Calculated properties

Sr2SeI2 (R-3m) by AFQMC -> cohesive energy 3.867 eV/atom
SbNi2GaO6 (R3) by HSE -> calculated smallest direct gap 3.253 eV, largest spin moment on one atom 1.727 μB
La4SSe5 (Immm) by GGA-PBEsol -> mean electron effective mass 0.44 m_e
CrFe3 (P-6m2) by r²SCAN -> density of states within about 0.2 eV of the Fermi level 1.254 states/eV per atom, mean Fermi velocity 2.811 10⁵ m/s
Ba5Hf4O13 (barium hafnium oxide) (I4/mmm), -1% uniaxial strain along [001] by GGA-PBEsol -> mean electron effective mass 0.48 m_e
Li3UO4 (Cmmm) by PBEsol+U -> net magnetic moment 0.1 μB/atom
Ag2Mo2O7 (silver molybdenum oxide) (P-1), -2% biaxial strain in the (100) plane by HSE -> mean electron effective mass 3.17 m_e
1T-ZrTe2 (P-3m1) by r2SCAN+D3(BJ) -> calculated band gap 0.0 eV
YSc2As3 (I4/mmm), on the lattice of YSc2Sb3 by GGA-PBEsol -> mean distance to the nearest neighbour 2.867 Å, mean distance from the As site to its 6 nearest neighbours 2.961 Å
τ-MnAl by r2SCAN-L -> net magnetic moment 1.2 μB/atom
87R-SiC (R3m), +1.2% biaxial strain in the (11-20) plane by GGA-PBEsol -> volume 11 Å³/atom; vs measured: unstrained SiC (R3m): volume 10.35 Å³/atom (diffraction)
hexagonal TiB2 by PET-OMAD-S (machine-learned potential) -> formation energy -1.1 eV/atom; vs measured: formation enthalpy -323.9 kJ/mol
2H-GaP, +3.38% shear strain between [1-100] and [11-20] by LMBJ -> hole mass (harmonic mean over directions) 0.355 m_e; vs measured: unstrained GaP (phase not stated): hole mass 0.6 m_e (4 K)
MgBeGe2P4 (I-4), on the lattice of MgBeSi2P4 by r²SCAN -> shear modulus (Hill average) 48.32 GPa, Young's modulus (Hill average) 124.6 GPa, elastic constant C11 142.6 GPa, elastic constant C12 71.86 GPa, elastic constant C13 78.64 GPa
Hf2ZrNi4Ge2Si2 (Immm) by PET-OMat-S (machine-learned potential) -> volume 15 Å³/atom
double perovskite Cs2AgAsCl6 (Fm-3m), on the lattice of Cs2AgSbCl6 by G0W0+BSE -> refractive index at 589 nm with excitons 2.264
MgSc2HfO (magnesium scandium hafnium oxide) (P4/mmm) by GGA-PBEsol -> formation energy -1.2 eV/atom
TiIrCoCu intermetallic (F-43m) by r2SCAN+rVV10 -> density of states within about 0.2 eV of the Fermi level 0.923 states/eV per atom, mean Fermi velocity 2.215 10⁵ m/s, spin polarisation near the Fermi level -75.98 %, largest spin moment on one atom 1.452 μB
AgH2OCl (Pmma) by MGGAC (remark: doubtful) -> hole mass (harmonic mean over directions) 1.160 m_e
γ-TiAl (P4/mmm), +1% uniaxial strain along [001] by DFT-LDA -> volume 15 Å³/atom
Zr4FeGa intermetallic (P4/mcc) by PET-OMat-S (machine-learned potential) -> lowest optical phonon at the zone centre (negative if imaginary) 97.01 cm⁻¹
AgRuNi2C (silver ruthenium nickel carbide) (P4/mmm), on the lattice of MgRuNi2C by GGA-PBEsol (remark: doubtful) -> net magnetic moment 0.0 μB/atom
LuAg4 intermetallic (I4/m) by r²SCAN -> lattice constant a 6.699 Å, lattice constant c 4.146 Å, density 10.82 g/cm³, mean distance to the nearest neighbour 2.942 Å; vs measured: a = 6.67, c = 4.158 Å (MoNi4 type (D1a), powder)
LiSb3O4Cl2 (Amm2) by r²SCAN -> mean electron effective mass 0.57 m_e